As25Ga27N2 (P1, #1) by r²SCAN => density-of-states mass of the electrons 0.05 mₑ, density-of-states mass of the holes 0.59 mₑ, electrons' least distance to the next band, among the states near their edge 1.08 eV, electron mass in the lightest direction 0.06 mₑ, electron mass in the heaviest direction 0.06 mₑ, distance from the electrons' edge to the other spin's 0.00 eV
MgO6Sb2 (P-31m, #162) by r²SCAN => density-of-states mass of the electrons 0.34 mₑ, density-of-states mass of the holes 10.94 mₑ, electrons' least distance to the next band, among the states near their edge 3.29 eV, electron mass in the lightest direction 0.32 mₑ, electron mass in the heaviest direction 0.40 mₑ, distance from the electrons' edge to the other spin's 0.00 eV
MgSe4Zn3 (P-43m, #215) by a calculation of effective masses (r²SCAN on HSE06's structure, without spin-orbit coupling) => density-of-states mass of the electrons 0.15 mₑ, density-of-states mass of the holes 2.43 mₑ, mean hole mass 0.81 mₑ, electrons' least distance to the next band, among the states near their edge 1.35 eV, electron mass in the lightest direction 0.15 mₑ, electron mass in the heaviest direction 0.15 mₑ
β-Ga2O3 by r²SCAN => density-of-states mass of the electrons 0.26 mₑ, density-of-states mass of the holes 7.57 mₑ, electrons' least distance to the next band, among the states near their edge 3.26 eV, electron mass in the lightest direction 0.26 mₑ, electron mass in the heaviest direction 0.27 mₑ, distance from the electrons' edge to the other spin's 0.00 eV [observed: electron mass = 0.28 m_e (beta, monoclinic)]
AlIn2N3 (Cmc21, #36) by a calculation of effective masses (r²SCAN on HSE06's structure, without spin-orbit coupling) => density-of-states mass of the electrons 0.16 mₑ, density-of-states mass of the holes 2.50 mₑ, mean hole mass 1.83 mₑ, electrons' least distance to the next band, among the states near their edge 2.66 eV, electron mass in the lightest direction 0.16 mₑ, electron mass in the heaviest direction 0.17 mₑ
GaAlCl4 (P21/c) by a calculation of effective masses (r²SCAN on HSE06's structure, without spin-orbit coupling) => density-of-states mass of the electrons 2.62 mₑ, density-of-states mass of the holes 13.17 mₑ, mean hole mass 11.27 mₑ, electrons' least distance to the next band, among the states near their edge 0.00 eV, electron mass in the lightest direction 1.03 mₑ, electron mass in the heaviest direction 2.84 mₑ
AlGa2N3 (Imm2, #44) by a calculation of effective masses (r²SCAN on HSE06's structure, without spin-orbit coupling) => density-of-states mass of the electrons 0.23 mₑ, density-of-states mass of the holes 2.04 mₑ, mean hole mass 1.03 mₑ, electrons' least distance to the next band, among the states near their edge 3.05 eV, electron mass in the lightest direction 0.23 mₑ, electron mass in the heaviest direction 0.24 mₑ